Crystal & Space group & System & Theory & Result & measured \\
\hline
wurtzite ZnTe & P63mc & +3.38% shear strain between [0001] and [1-100] & HSE06 & calculated direct gap E$_{g}$,dir 2.221 eV & ZnTe (P63mc): band gap 2.3 eV (nanostructure, micro-photoluminescence of single nanowires at room temperature) \\
trigonal ScGaAl$_{2}$N$_{4}$ & P3m1, No. 156 & -1% uniaxial strain along [0001] & r2SCAN0 & calculated direct gap E$_{g}$,dir 5.395 eV & - \\
hexagonal KBeP & P-6m2, No. 187 & - & GW (G0W0@r2SCAN) & calculated direct gap E$_{g}$,dir 2.422 eV & - \\
GeS2 & Pnnm & - & HISS & calculated direct gap E$_{g}$,dir 1.416 eV & - \\
trigonal InGa$_{3}$P$_{3}$Sb & P3m1, No. 156 & at 2 GPa & PBE0 & calculated direct gap E$_{g}$,dir 0.989 eV & - \\
trigonal Ba$_{3}$PbZr$_{2}$O$_{9}$ & P-3m1, No. 164 & - & HSE06 & calculated direct gap E$_{g}$,dir 4.831 eV & - \\
PtCdF6 & R-3 & - & HSE06 & calculated direct gap E$_{g}$,dir 4.454 eV & - \\
BeSe & P42/mnm & +2% uniaxial strain along [001] & HSE06 & calculated direct gap E$_{g}$,dir 4.019 eV; strain energy 3.000 meV/atom; stress along the uniaxial loading direction (positive for tension) 2.707 GPa & unstrained BeSe (zincblende, F-43m): smallest direct gap 5.5 eV (direct gap at zone centre) \\
monoclinic TiPt$_{2}$Se$_{5}$Te & Cm, No. 8 & on the lattice of ZrPt2Se5Te & GW (G0W0@r2SCAN) & calculated direct gap E$_{g}$,dir 0.964 eV & - \\
tetragonal BaMgAsBr & P4/nmm, No. 129 & -2% biaxial strain in the (110) plane & PBEsol & calculated direct gap E$_{g}$,dir 1.184 eV & - \\
tetragonal GaAl$_{2}$BN$_{4}$ & I-4, No. 82 & - & AM05 & calculated direct gap E$_{g}$,dir 3.004 eV & - \\
Hf2SnGeO8 & C222 & - & LDA & calculated direct gap E$_{g}$,dir 3.327 eV & - \\
SrPbWMoO8 & I-4 & - & HSE06 & calculated direct gap E$_{g}$,dir 4.811 eV & - \\
rhombohedral AcKSe$_{2}$ & R-3m, No. 166 & on the lattice of AcTlSe2 & HSE06 & calculated direct gap E$_{g}$,dir 3.588 eV & - \\
rhombohedral germanium diiodide & R-3m, No. 166 & - & GW (G0W0@PBE) & calculated direct gap E$_{g}$,dir 2.792 eV & GeI2 (P-3m1): band gap 2.59 eV (optical measurement) \\
Rb3K3OS2 & Fmm2 & - & r2SCAN+D3(BJ)-ATM & calculated direct gap E$_{g}$,dir 2.207 eV & - \\